{"formula": "InGaAl2O6", "sg": "No. 8", "case": "+1% [100] uniaxial strain, lateral dimensions fixed", "xc": "DFT-PBE", "remark": "doubtful", "hole mass (harmonic mean over directions) [m_e]": 3.903}
{"formula": "rhombohedral Sb2Se3", "xc": "PBE+D3(BJ)", "density [g/cm³]": 6.073, "mean distance to the nearest neighbour [Å]": 2.836, "lattice constant a [Å]": 4.024, "lattice constant c [Å]": 28.10, "mean distance from the Sb site to its 6 nearest neighbours [Å]": 2.889, "experiment": "Sb2Se3 (Pnma): density 5.81 g/cm³ (300 K); Sb2Se3 (R-3m): a = 4.02 Å (film, 15 nm, RHEED)"}
{"formula": "CdCo2O3", "sg": "No. 8", "xc": "CHGNet 0.3.0 (machine-learned potential)", "shear modulus (Hill average) [GPa]": 18.36, "Young's modulus (Hill average) [GPa]": 51.55, "Poisson's ratio (Hill average)": 0.404, "longitudinal speed of sound in a polycrystal [km/s]": 4.504, "transverse speed of sound in a polycrystal [km/s]": 1.807, "elastic Debye temperature [K]": 254.7}
{"formula": "Fe9CoPd2", "sg": "No. 123", "case": "under biaxial strain of -0.75% in the (001) plane", "xc": "EAM (force field)", "energy relative to the unstrained cell [meV/atom]": 0.715, "mean in-plane stress, positive in tension [GPa]": -1.258}
{"formula": "NaAuO", "sg": "Cmme", "xc": "DFT-r2SCAN", "volume [Å³/atom]": 18.5}
{"formula": "Na2Ti3VO9", "sg": "No. 12", "xc": "PBE+U", "formation energy [eV/atom]": -3.02}
{"formula": "ReMn2Sn", "sg": "No. 225", "xc": "PET-OMat-S (machine-learned potential)", "volume [Å³/atom]": 14.0}
{"formula": "3C-GeC", "case": "under biaxial strain of +2% in the (001) plane", "xc": "GFN1-xTB (tight binding)", "volume [Å³/atom]": 12.7}
{"formula": "MgHgSeTe", "sg": "No. 160", "xc": "SevenNet-0 (machine-learned potential)", "elastic constant C44 [GPa]": 11.56}
{"formula": "Ta2W2Ge3Si5", "sg": "No. 6", "xc": "DFT-r2SCAN", "lattice constant a [Å]": 4.663, "lattice constant b [Å]": 4.642, "lattice constant c [Å]": 8.061, "density [g/cm³]": 10.35, "mean distance to the nearest neighbour [Å]": 2.661, "β of the conventional cell [°]": 90.19}
{"formula": "Mg4MnNi3O8", "sg": "No. 166", "xc": "PBE+U", "magnetic moment [μB/atom]": 0.69}
{"formula": "WMoN2", "sg": "P-3m1", "xc": "DFT-PBE", "remark": "doubtful: it includes the strain energy of another functional's geometry", "energy relative to the P-6m2 order with 12% unlike pairs [meV/atom]": -3.014}
{"formula": "LaBiSc2O6", "sg": "No. 164", "case": "at the lattice parameters of LaYSc2O6", "xc": "PBEsol0", "computed band gap [eV]": 3.01}
{"formula": "NaLa4VO8", "sg": "Cmmm", "xc": "DFT-r2SCAN", "largest spin moment on one atom [μB]": 1.720}
{"formula": "ZrVF6", "sg": "Fm-3m", "xc": "DFT (LDA)", "magnetic moment [μB/atom]": 0.37}
{"formula": "Fe2CoPt", "sg": "P4mm", "xc": "DFT-PBEsol", "density of states within about 0.4 eV of the Fermi level [states/eV per atom]": 0.869, "spin polarisation near the Fermi level [%]": -45.01, "largest spin moment on one atom [μB]": 2.863}
{"formula": "HfZrO4", "sg": "No. 7", "xc": "DFT-r2SCAN", "remark": "doubtful: it includes the strain energy of another functional's geometry", "formation energy [eV/atom]": -3.86}
{"formula": "ZrNCl", "case": "free-standing 2D crystal", "xc": "DFT-PBEsol", "lattice constant a [Å]": 3.510, "lattice constant b [Å]": 4.116, "mean distance to the nearest neighbour [Å]": 2.287, "height between the outermost atoms [Å]": 5.614, "shortest distance from N to its first shell of neighbours [Å]": 2.131, "longest distance from N to its first shell of neighbours [Å]": 2.136}
{"formula": "InAl2N3", "sg": "No. 119", "xc": "GW (G0W0 from PBE)", "computed smallest direct gap [eV]": 2.921}
{"formula": "VO2(B)", "sg": "C2/m", "case": "-0.8% biaxial strain in the (001) plane", "xc": "DFT-PBE", "density of states within about 0.4 eV of the Fermi level [states/eV per atom]": 0.405, "spin polarisation near the Fermi level [%]": 91.44, "largest spin moment on one atom [μB]": 0.914, "energy relative to the unstrained cell [meV/atom]": 1.401, "mean in-plane stress, positive in tension [GPa]": -2.579}
{"formula": "Cu6ZnBi", "sg": "No. 25", "case": "under biaxial strain of +1% in the (010) plane", "xc": "DFT-PBE", "volume [Å³/atom]": 14.6}
{"formula": "Pb2ZrHfO6", "sg": "No. 99", "xc": "vdW-DF-C09", "volume [Å³/atom]": 14.3}
{"formula": "TiRuO3", "sg": "No. 148", "xc": "DFT (LDA)", "remark": "doubtful: it includes the strain energy of another functional's geometry", "energy relative to the R3c structure [meV/atom]": 154.1}
{"formula": "Fe3PtNi4", "sg": "No. 166", "xc": "AM05", "magnetic moment [μB/atom]": 1.33}